First-principles data

NiAg intermetallic [Pmma, no. 51]; EAM (force field); volume 14.5 Å3/atom
Rh2In2Sn [P-3m1]; r²SCAN; volume 19.1 Å3/atom
LiS2 (lithium sulfide) [Pa-3, no. 205]; LDA; volume 16.8 Å3/atom
C18H10Cl2O2S2 [P-1, no. 2], at 3 GPa; rVV10; volume 9.7 Å3/atom [lab value: C18H10Cl2O2S2 (P-1) at ambient pressure: volume = 11.20 Å³/atom (130 K, diffraction)]
dicopper selenide (Cu2Se) [P-3m1, no. 164]; WC; volume 15.3 Å3/atom [lab value: Cu2Se (F-43m): volume = 16.60 Å³/atom (diffraction)]
GeSiC [P-3m1, no. 164], -2.4% biaxial strain in the (0001) plane; rev-vdW-DF2; volume 14.3 Å3/atom
Ge2H6O2Te [Cmcm]; rVV10; volume 14.0 Å3/atom
ZrFeCoGa intermetallic [F-43m, no. 216]; r²SCAN; volume 13.5 Å3/atom
Sr2Pt6Si (strontium platinum silicide) [C2/m, no. 12]; MACE-MPA-0 (machine-learned potential); volume 19.0 Å3/atom
ScBiO3 (scandium bismuth oxide) [Pm-3m, no. 221]; PET-OMat-S (machine-learned potential); volume 13.5 Å3/atom [lab value: ScBiO3 (C2): volume = 13.73 Å³/atom (diffraction)]
BiSb3S2Se2Te2 [Pm], -1.2% uniaxial strain along [100]; rev-vdW-DF2; volume 28.9 Å3/atom
NiGe3S2Te2 [R-3m, no. 166]; MACE-MPA-0 (machine-learned potential); volume 21.5 Å3/atom